## Rb3AgAu2Bi2 in No. 12
r2SCAN+rVV10 results
net magnetization: 0.0 Bohr magnetons per atom

## Rb2LiAlF6 in No. 164
TASK results
computed TASK band gap indirectness (E_dir − Eg): 0.00 eV

## CrTiO4 in No. 31
DFT (r2SCAN) results
remark: the magnetic order is undecided
net magnetization: 0.3 Bohr magnetons per atom

## CuH in No. 186
DFT (r2SCAN) results
V/N: 8 Å3/atom
expt.: volume = 8.36 Å³/atom (diffraction)

## BeMo2O2(P2O7)2 in No. 114
r2SCAN+U results
V/N: 17 Å3/atom

## Cu2GeO4 in C2/m
DFT (r2SCAN) results
net magnetization: 0.0 Bohr magnetons per atom

## Cs5Au2Bi in No. 12, non-spin-polarized
DFT-PBE results
mass per unit volume: 4.58 g/cm³
atomisation energy per atom: 1.85 eV atom⁻¹

## SnSe in R3m
r2SCAN+rVV10 results
net magnetization: 0.0 Bohr magnetons per atom

## La2Ni2I in No. 10, non-spin-polarized
DFT (r2SCAN) results
enthalpy of formation: -0.7 eV atom⁻¹

## ordered Cs0.5Rb1.5O in No. 115
DFT (r2SCAN) results
V/N: 27 Å3/atom

## GdFeB4 in Pbam
DFT (r2SCAN) results
enthalpy of formation: -0.5 eV atom⁻¹

## KPaOF4 in No. 2
DFT (r2SCAN) results
V/N: 17 Å3/atom

## LuNi4B in No. 191
DFT (r2SCAN) results
elastic shear modulus: 87 GPa
elastic modulus (E): 225 GPa

## Li7YbBi3 in I4mm
r2SCAN+rVV10 results
computed electronic band gap: 0.0 eV

## USb2O6 in No. 12
r2SCAN+D4 results
V/N: 15 Å3/atom
expt.: volume = 14.96 Å³/atom (diffraction)

## LiB2O2N in No. 119
DFT (r2SCAN) results
mass per unit volume: 3.09 g/cm³
energy above the convex hull of competing phases: 138 meV/atom
atomisation energy per atom: 6.10 eV atom⁻¹